[r²SCAN] SrLaCuO4 (space group #107): a-axis length = 3.843 Å, unit cell dimension c = 12.45 Å, theoretical density = 6.394 g/cm3, nearest-neighbor distance averaged over all atoms = 2.107 Å, d_min(La–first shell) = 2.355 Å, longest La bond length in the first coordination shell = 2.734 Å
[PBEsol] HgZn4S3Se2 (space group #8), biaxially strained by +2% in the (0001) plane: a-axis length = 6.918 Å, b lattice parameter = 3.994 Å, unit cell dimension c = 16.21 Å, theoretical density = 5.365 g/cm3, nearest-neighbor distance averaged over all atoms = 2.387 Å, d_min(Zn–first shell) = 2.319 Å
[PBEsol] MnTe (space group #225) (remark: not the ground state): a-axis length = 5.590 Å, theoretical density = 6.940 g/cm3, nearest-neighbor distance averaged over all atoms = 2.795 Å, d_min(Te–first shell) = 2.795 Å, longest Te bond length in the first coordination shell = 2.795 Å [measured: MnTe (hexagonal, P63/mmc): density 6 g/cm³ (298 K)]
[PBE+D3(BJ)] NbAsBr (space group #156): a-axis length = 3.428 Å, unit cell dimension c = 6.211 Å, theoretical density = 6.508 g/cm3, nearest-neighbor distance averaged over all atoms = 2.616 Å
[PBEsol] Ti2VMn2Zn3 (space group #38), biaxially strained by +3% in the (001) plane (remark: doubtful): a-axis length = 3.054 Å, b lattice parameter = 6.017 Å, unit cell dimension c = 12.01 Å, theoretical density = 6.811 g/cm3, nearest-neighbor distance averaged over all atoms = 2.551 Å, d_min(Ti–first shell) = 2.657 Å
[PBE+U] KLi7Ni2O6 (space group #12): a-axis length = 10.06 Å, b lattice parameter = 3.611 Å, unit cell dimension c = 9.960 Å, ∠(a, c) of the conventional cell = 91.70 deg
[PBE+U] BaCdNi4O8 (space group #44): a-axis length = 8.187 Å, b lattice parameter = 9.122 Å, unit cell dimension c = 5.143 Å
[PBEsol] Na2Cu2TeO6 (space group C2/m), +1.5% uniaxial strain along [001]: a-axis length = 5.809 Å, b lattice parameter = 8.640 Å, unit cell dimension c = 6.075 Å, theoretical density = 4.775 g/cm3, nearest-neighbor distance averaged over all atoms = 2.011 Å, d_min(Cu–first shell) = 1.956 Å [measured: Na2Cu2TeO6 (C2/m): a = 5.702, b = 8.657, c = 5.939 Å (295 K, neutron powder diffraction, on the paper's own axes)]
[r²SCAN] Ge3Si3N8 (space group #44): a-axis length = 5.630 Å, b lattice parameter = 5.654 Å, unit cell dimension c = 7.981 Å, theoretical density = 5.414 g/cm3, nearest-neighbor distance averaged over all atoms = 1.853 Å, d_min(N–first shell) = 1.789 Å
[PBEsol] Ba3ZrHf2O9 (space group P4/mmm), +1% biaxial strain in the (001) plane: a-axis length = 4.200 Å, unit cell dimension c = 12.42 Å, theoretical density = 7.614 g/cm3, nearest-neighbor distance averaged over all atoms = 2.254 Å, d_min(O–first shell) = 2.059 Å, ε_⊥ (normal to the (001) plane) = -0.476 %
[PBE] WCoB (space group Pnma): a-axis length = 5.731 Å, b lattice parameter = 3.253 Å, unit cell dimension c = 6.619 Å [measured: a = 5.745, b = 3.203, c = 6.652 Å (diffraction, on the paper's own axes)]
[PBE] AuAlSeTe (space group #156), pressurized to 2 GPa: a-axis length = 4.292 Å, unit cell dimension c = 6.935 Å, theoretical density = 6.460 g/cm3, nearest-neighbor distance averaged over all atoms = 2.492 Å, mean first-shell distance at the Al site = 2.335 Å